Computed values

TaRuRhCo (space group Pmmm) | PET-OMat-S (machine-learned potential) | volume 13.9 Å³ per atom
LaRh3 (space group R-3m) | PET-OMat-S (machine-learned potential) | volume 18.4 Å³ per atom [experimental value: volume 18.06 Å³/atom (diffraction)]
L12 Cu3Au (space group Pm-3m) | PBEsol | volume 12.7 Å³ per atom [experimental value: volume 13.08 Å³/atom (diffraction)]
Pd5CoSn2 (space group Pmm2), at 2.5 GPa | PET-OMat-S (machine-learned potential) | volume 15.7 Å³ per atom